Task: estimate the GGA-PBEsol result for Ru$_{2}$PtNiGe$_{4}$ (Pm, No. 6).
Answer: a-axis length 5.733 angstrom, lattice constant b 3.206 angstrom, lattice constant c 12.74 angstrom, D$_{calc}$ 10.59 g/cc, mean nearest-neighbour distance 2.430 angstrom and β (conventional cell) 90.31 °

Q: What does GGA-PBE give for CaMn2As2 (P-3m1) (+1% biaxial strain in the (0001) plane)?
A: The a-axis length is 4.201 angstrom, the lattice constant c is 6.926 angstrom, the D$_{calc}$ is 4.704 g/cc, the mean nearest-neighbour distance is 2.561 angstrom, the minimum first-shell coordination distance d$_{min}$ of Ca is 3.034 angstrom and the distance from calcium to the furthest atom in its first coordination sphere is 3.034 angstrom.
In the lab, unstrained CaMn2As2 (P-3m1) shows a = 4.239, c = 7.027 Å (X-ray diffraction).

Q: What does GGA-PBE give for RhPt$_{2}$ (P$\bar{3}$m1, No. 164) ((0001) in-plane biaxial strain of +1.5%)?
A: The a-axis length is 2.819 angstrom, the lattice constant c is 6.694 angstrom, the D$_{calc}$ is 17.78 g/cc, the mean nearest-neighbour distance is 2.735 angstrom, the minimum first-shell coordination distance d$_{min}$ of Rh is 2.735 angstrom and the distance from rhodium to the furthest atom in its first coordination sphere is 2.819 angstrom.

Task: estimate the r²SCAN result for T2-V$_{5}$B$_{2}$Si (ε_[110] = -2%, uniaxial).
Answer: a-axis length 5.710 angstrom, lattice constant c 10.75 angstrom, D$_{calc}$ 5.773 g/cc, mean nearest-neighbour distance 2.162 angstrom, minimum first-shell coordination distance d$_{min}$ of V 2.215 angstrom and distance from vanadium to the furthest atom in its first coordination sphere 2.687 angstrom
Experiment gives unstrained V5B2Si (I4/mcm) a = 5.81, c = 10.79 Å (diffraction).

Q: What does GGA-PBEsol give for Cd2MnS3 (Imm2)?
A: The a-axis length is 4.052 angstrom, the lattice constant b is 12.10 angstrom, the lattice constant c is 5.696 angstrom, the D$_{calc}$ is 4.472 g/cc, the mean nearest-neighbour distance is 2.424 angstrom and the minimum first-shell coordination distance d$_{min}$ of S is 2.370 angstrom.

Q: What does GGA-PBEsol give for MgCdSSe (P3m1, No. 156) (ε_[11$\bar{2}$0] = +1.2%, uniaxial)?
A: The a-axis length is 4.167 angstrom, the lattice constant c is 6.716 angstrom, the D$_{calc}$ is 4.037 g/cc, the mean nearest-neighbour distance is 2.497 angstrom, the minimum first-shell coordination distance d$_{min}$ of S is 2.446 angstrom and the distance from sulfur to the furthest atom in its first coordination sphere is 2.546 angstrom.

Q: What does DFT-LDA give for InGa$_{2}$PAs$_{2}$ (P3m1, No. 156)?
A: The a-axis length is 4.011 angstrom, the lattice constant c is 9.896 angstrom, the D$_{calc}$ is 5.239 g/cc and the mean nearest-neighbour distance is 2.418 angstrom.

Task: estimate the GGA-PBEsol result for cubic PbHfO$_{3}$ (Pm$\bar{3}$m, No. 221) (at a pressure of 16 GPa).
Answer: a-axis length 4.006 angstrom, D$_{calc}$ 11.20 g/cc, mean nearest-neighbour distance 2.169 angstrom, minimum first-shell coordination distance d$_{min}$ of O 2.003 angstrom, distance from oxygen to the furthest atom in its first coordination sphere 2.003 angstrom and ΔV/V$_{0}$ -7.209 %

Task: estimate the GGA-PBE result for MnCu$_{7}$Sb$_{4}$ (Amm2, No. 38) (ε_[001] = +1%, uniaxial).
Answer: a-axis length 4.019 angstrom, lattice constant b 8.016 angstrom, lattice constant c 12.54 angstrom, D$_{calc}$ 8.108 g/cc, mean nearest-neighbour distance 2.639 angstrom and minimum first-shell coordination distance d$_{min}$ of Mn 2.606 angstrom

Q: What does DFT-LDA give for ZnGeN$_{2}$ (R3m, No. 160)?
A: The a-axis length is 3.157 angstrom, the lattice constant c is 15.60 angstrom, the D$_{calc}$ is 6.142 g/cc, the mean nearest-neighbour distance is 1.859 angstrom, the minimum first-shell coordination distance d$_{min}$ of Ge is 1.770 angstrom and the distance from germanium to the furthest atom in its first coordination sphere is 1.955 angstrom.

Task: estimate the GGA-PBE result for GeSi$_{2}$O$_{6}$ (C2, No. 5) (ε_[001] = -1%, uniaxial).
Answer: a-axis length 8.833 angstrom, lattice constant b 5.007 angstrom, lattice constant c 5.517 angstrom, D$_{calc}$ 3.060 g/cc, mean nearest-neighbour distance 1.644 angstrom and minimum first-shell coordination distance d$_{min}$ of Ge 1.754 angstrom

Q: What does GGA-PBE give for Si$_{6}$GeSn$_{5}$ (P3m1, No. 156) ((0001) in-plane biaxial strain of -3%)?
A: The a-axis length is 4.089 angstrom, the lattice constant c is 21.15 angstrom, the D$_{calc}$ is 4.525 g/cc, the mean nearest-neighbour distance is 2.474 angstrom, the minimum first-shell coordination distance d$_{min}$ of Sn is 2.554 angstrom and the distance from tin to the furthest atom in its first coordination sphere is 2.851 angstrom.